Simulation summary

Ba₂CoAuN₂ (Pmmm, no. 47); r²SCAN; volume per atom: 20.4 Å³ per atom
SrMg₃SnN₄ (Cm, no. 8); r²SCAN; volume per atom: 14.1 Å³ per atom
wurtzite CdTe; r2SCAN+rVV10; volume per atom: 34.8 Å³ per atom; vs measured: CdTe (F-43m): volume = 34.01 Å³/atom (diffraction)
RhCu₆ (R3̄m, no. 166); DFT-LDA; volume per atom: 11.3 Å³ per atom
rocksalt InP, biaxially strained by -1% in the (001) plane; HSE; volume per atom: 20.3 Å³ per atom; vs measured: unstrained InP (F-43m): volume = 25.41 Å³/atom (diffraction)
Cs₂NiRhS₄ (P2/c, no. 13), uniaxially strained by -3% along [010]; HSE; volume per atom: 21.8 Å³ per atom
ordered Hf₀.₇₅Zr₀.₂₅PdGe (Cm, no. 8), uniaxially strained by -1% along [100]; GGA-PBEsol; volume per atom: 17.0 Å³ per atom
Ca₇Bi₃O₂ (I4/mmm, no. 139), biaxially strained by +0.8% in the (001) plane; HSE; volume per atom: 25.6 Å³ per atom
FeCo2Ga (Fm-3m), +0.8% biaxial strain in the (001) plane; GGA-PBEsol; volume per atom: 11.2 Å³ per atom; vs measured: unstrained FeCo2Ga (Fm-3m): volume = 11.80 Å³/atom (diffraction)
Mo4GeC2P (P-6m2); r²SCAN; volume per atom: 13.0 Å³ per atom
Se₂Br (C2/m, no. 12); r2SCAN+D3(BJ); volume per atom: 27.9 Å³ per atom
HfGeN₂O (Cc, no. 9); PET-MAD-S 1.6+D3(BJ) (machine-learned potential); volume per atom: 16.8 Å³ per atom